Simulation summary

| Formula | Space group | Functional | Remark | Calculated VBM–CBM gap [eV] | experimental value |
|---|---|---|---|---|---|
| cubic Mg₆SiO₈ | Fm3̄m, No. 225 | r2SCAN | - | 5.86 | - |
| triclinic Sc₁₇SnSe₁₈S₁₈ | P1, No. 1 | r2SCAN | - | 0.75 | - |
| monoclinic RbAlTi₃O₈ | Cm, No. 8 | HSE06 | - | 4.25 | - |
| monoclinic AgIrS₂ | P2₁/m, No. 11 | r²SCANh | - | 1.71 | - |
| monoclinic LiCaPrBONTe₂ | C2, No. 5 | r²SCAN+rVV10 | 4f levels left out | 2.46 | - |
| monoclinic bismuth tungstate | C2/m, No. 12 | r2SCAN | - | 2.39 | - |
| monoclinic Co₄Sc₃Cr₂V₃O₁₆ | P2₁, No. 4 | HSE06 | - | 2.69 | - |
| orthorhombic Ti₃O₂N₂ | Cmmm, No. 65 | r2SCAN | - | 0.00 | - |
| tetragonal MgZnO₂ | I4₁/amd, No. 141 | HSE06 | - | 3.77 | MgZnO2 (alloy, P63mc): band gap = 4.5 eV (film) |
| cubic Cs₂NaYH₆ | Fm3̄m, No. 225 | PBE0 | - | 4.65 | - |
| NaBaZnAlSe4 | P4/nbm | r²SCAN+rVV10 | - | 2.64 | - |
| monoclinic bismuth tetratitanate | C2/m, No. 12 | HSE06 | - | 3.53 | Bi2Ti4O11 (monoclinic, C2/c): optical gap = 3.24 eV (powder, UV-Vis diffuse reflectance) |
| tetragonal AcAl₃Te₆ | P4/ncc, No. 130 | HSE06 | - | 2.06 | - |
| monoclinic MnNb₃O₆ | C2/m, No. 12 | r2SCAN | - | 0.12 | - |
| monoclinic Rb₂Zn₂O₃ | P2₁/c, No. 14 | HSE06 | - | 3.05 | - |
| tetragonal CsGaAl₂As₂Te₂ | P4₂/mmc, No. 131 | HSE06+D3 | - | 1.64 | - |